DFT results

Mg2HgSe3 (Cc) by DFT-HSE06 → calculated smallest direct band-gap energy E<sub>g</sub>,dir 2.15 eV, bandgap calculated with spin–orbit coupling (SOC) 2.04 eV, ρ 4.92 g/cm^3, energy relative to competing phases 10 meV atom⁻¹
Ca2Au5Zn5 (Pmmm) by DFT-r2SCAN → ρ 10.32 g/cm^3, energy relative to competing phases 17 meV atom⁻¹, crystal binding energy relative to isolated atoms 2.88 eV/atom, D(E<sub>F</sub>) 0.37 per eV per atom
Tm<sub>3</sub>Al<sub>5</sub>O<sub>12</sub> garnet by DFT-r2SCAN → ρ 6.58 g/cm^3, energy relative to competing phases -20 meV atom⁻¹; vs observed: density 6.48 g/cm³ (garnet)
MgZr(BO<sub>3</sub>)<sub>2</sub> (R-3, #148) by DFT-r2SCAN → ΔE<sub>f</sub> -3.04 eV/atom
Th<sub>2</sub>Au<sub>2</sub>In (P4/mbm, #127) by DFT-r2SCAN → ρ 12.58 g/cm^3, energy relative to competing phases -18 meV atom⁻¹, crystal binding energy relative to isolated atoms 4.95 eV/atom, D(E<sub>F</sub>) 0.70 per eV per atom
Cu2PrGe2 (I4/mmm, no. 139), (103) surface plane by the study of adsorption in HSE06+D4 (starting from r2SCAN's structures) → adsorption energy E<sub>ads</sub> of COOH calculated using HSE06 with the D4 dispersion correction -1.50 eV, adsorption energy of COOH relative to that of HCOO at the HSE06-D4 level 1.06 eV, adsorption energy E<sub>ads</sub> of HCOO calculated using HSE06 with the D4 dispersion correction -2.57 eV
rocksalt CaO (Fm-3m, #225), ISPIN = 1 by DFT-r2SCAN → volume per atom 13.8 Å^3/atom; vs observed: CaO (Fm-3m): volume 13.95 Å³/atom (298 K, diffraction)
InV<sub>3</sub>O<sub>9</sub> (C2/c, #15) by HSE06 with spin-orbit coupling where it matters, at 300 K → HSE06 electron DOS mass 5.14 m_e
Cd<sub>3</sub>Se<sub>2</sub>S (Cc, #9) by DFT-r2SCAN → shear elastic modulus 16 GPa, Young's modulus 43 GPa
PdSnF6 (R-3) by DFT-HSE06 → calculated smallest direct band-gap energy E<sub>g</sub>,dir 4.24 eV
Heusler Ni<sub>2</sub>VAl by DFT-PBEsol → shear elastic modulus 59 GPa, Young's modulus 162 GPa
RbAgBi<sub>2</sub>O<sub>4</sub> (C2/m, #12) by r2SCAN, over all directions → electron effective mass 0.74 m_e
Fe<sub>5</sub>Ni<sub>3</sub> (P4/mmm, #123) by DFT-r2SCAN → Wulff-averaged surface energy 2.449 J m⁻², area fraction of the dominant facet family in the Wulff shape 42 %, equilibrium morphology flatness 1, elongation ratio of the Wulff shape 1, degree of sphericity of the equilibrium crystal habit 0.95, formation energy of a 5-nanometer particle 0.155 eV/atom
NiGaAlO<sub>4</sub> (P4<sub>1</sub>22, #91), (110)-oriented surface by DFT-r2SCAN → ionisation energy 5.15 eV
beta-ZnMoO<sub>4</sub> by DFT-HSE06 → calculated smallest direct band-gap energy E<sub>g</sub>,dir 3.78 eV, bandgap calculated with spin–orbit coupling (SOC) 3.75 eV, ρ 5.67 g/cm^3, energy relative to competing phases 45 meV atom⁻¹; vs observed: band gap 3.22 eV (wolframite); ZnMoO4 (P-1): density 4.34 g/cm³
Ti<sub>6</sub>O (P-31m, #162) by r2SCAN+rVV10 → volume per atom 15.1 Å^3/atom; vs observed: volume 15.43 Å³/atom (diffraction)
Ni<sub>9</sub>InSb<sub>2</sub> (Cmcm, #63) by DFT-r2SCAN → ρ 9.78 g/cm^3, energy relative to competing phases 41 meV atom⁻¹, crystal binding energy relative to isolated atoms 4.18 eV/atom, D(E<sub>F</sub>) 0.55 per eV per atom
CoIr<sub>2</sub> (Immm, #71) by DFT-r2SCAN → bulk modulus 300 GPa
Nb<sub>3</sub>B<sub>2</sub> (P4/mbm, #127) by DFT (LDA) → ΔE<sub>f</sub> -0.68 eV/atom
In3Te2Se (I4/mmm) by r2SCAN+rVV10 → ΔE<sub>f</sub> -0.43 eV/atom
ZrPd5Si (P4/mmm), (001) surface by the study of adsorption in BEEF-vdW (on RPBE's structures) → BEEF-vdW error estimate for E<sub>ads</sub>(H) 0.07 eV, BEEF-vdW uncertainty in the adsorption energy of CO 0.16 eV, standard deviation of E<sub>ads</sub>(H) − E<sub>ads</sub>(CO) over the BEEF-vdW ensemble 0.14 eV
CaLaNiFeO<sub>6</sub> (Pc, #7) by DFT-r2SCAN → ρ 5.90 g/cm^3, energy relative to competing phases -6 meV atom⁻¹, crystal binding energy relative to isolated atoms 5.63 eV/atom
Ti4InN2 (Cmcm), (023) surface by DFT-r2SCAN → surface formation energy 1.77 J m⁻²
alpha-PbO2-type ZnF<sub>2</sub>, (110)-oriented surface by r2SCAN+rVV10 → ionisation energy 8.50 eV
Zn<sub>2</sub>Sn<sub>2</sub>SbAs<sub>3</sub> (C2, #5) by r2SCAN+rVV10 → ΔE<sub>f</sub> -0.19 eV/atom
HfTeO<sub>5</sub> (P2<sub>1</sub>/c, #14) by DFT-r2SCAN → m*<sub>DOS</sub>,e 1.01 m_e, DOS effective mass m<sub>d</sub>* for holes 5.10 m_e, closest approach in energy of the next band to the lowest conduction band in the vicinity of the CBM 0.00 eV, electron effective mass in the lightest direction 0.57 m_e, largest principal value of the conduction-band effective mass tensor 4.12 m_e, absolute CBM offset between spin channels 0.00 eV
Cd<sub>4</sub>MnTe<sub>4</sub>Se (I-4, #82) by r2SCAN+rVV10 → maximum on-site magnetic moment 4.37 μ_B, J<sub>s</sub> 0.00 T, energy by which FM order is favored over the best competing order -5 meV per magnetic atom
LiZr<sub>4</sub>N<sub>5</sub> (I4/m, #87) by DFT-r2SCAN → volume per atom 11.7 Å^3/atom
GdMo<sub>16</sub>O<sub>44</sub> (R-3, #148) by DFT-r2SCAN → volume per atom 15.3 Å^3/atom
Y<sub>3</sub>Sb<sub>2</sub>Se (Immm, #71), (010)-oriented surface by DFT-r2SCAN (remark: on (010), next to Y) → DFT-r2SCAN energy of side-by-side NH<sub>3</sub> dissociation products 0.23 eV
Al<sub>2</sub>GeTe (I-42d, #122), Bi<sub>Te</sub> by r2SCAN+rVV10, against HSE06's band edges → acceptor ionization energy ΔE<sub>A</sub> from the valence band edge 0.22 eV, min(E<sub>T</sub> − E<sub>V</sub>, E<sub>C</sub> − E<sub>T</sub>) for the deepest defect level 0.22 eV
MnRh2O4 (Fd-3m) by r2SCAN+U → maximum on-site magnetic moment 4.04 μ_B, J<sub>s</sub> 0.00 T, energy by which FM order is favored over the best competing order -10 meV per magnetic atom